Formula & Symmetry & Method & V/N [Å3/atom] & experimental value \\
\hline
Ca3Bi2V3O14 & P-1 & r2SCAN & 13.6 & - \\
germanium oxide (GeO₂) & Fdd2, orthorhombic & r2SCAN & 17.1 & GeO2 (P42/mnm): volume = 9.21 Å³/atom (diffraction) \\
MgCd₂Se₃ & Imm2, orthorhombic & r2SCAN+rVV10 & 27.6 & - \\
P₄ON₆ & Pnnm, orthorhombic & r2SCAN & 13.0 & - \\